Computed values

cubic SrSnO<sub>3</sub>
functional: PBEsol
volume: 13.4 Å³ per atom
lab value: SrSnO3 (Pnma): volume 13.07 Å³/atom (diffraction)

ZrSSe (C2/m), in the unit cell of SnSSe
functional: PBE+D3(BJ)
remark: doubtful
mean electronic relative permittivity: 11.38
long-wavelength refractive index (mean over directions): 3.373

Mn<sub>6</sub>SiSnC<sub>2</sub> (P4/mmm)
functional: SevenNet-0 (machine-learned potential)
lowest optical phonon at the zone centre (negative if imaginary): -115.3 cm⁻¹

Sb<sub>8</sub>Se<sub>3</sub>S (P3m1)
functional: PBE+D3(BJ)
formation energy: -0.12 eV per atom

AuO<sub>2</sub> (I4<sub>1</sub>/amd)
functional: MACE-MPA-0 (machine-learned potential)
remark: without LO-TO splitting
highest zone-center phonon: 451 cm⁻¹

TiIr<sub>2</sub>NbO<sub>8</sub> (Cmmm), pressurized to 8 GPa
functional: r²SCAN
longest distance from Ti to its first shell of neighbours: 1.979 Å
change in volume: -2.805 %

CdZnSSe (P3m1), -0.75% isotropic strain within the (0001) plane
functional: TASK
hole mass (harmonic mean over directions): 0.488 m_e

Ti<sub>4</sub>S<sub>5</sub>SeTe<sub>2</sub> (P3m1), pressurized to 2 GPa
functional: PBE+D3(BJ)
remark: doubtful: a label or description may not fit the structure that was computed
mean distance from the Ti site to its first shell of neighbours: 2.432 Å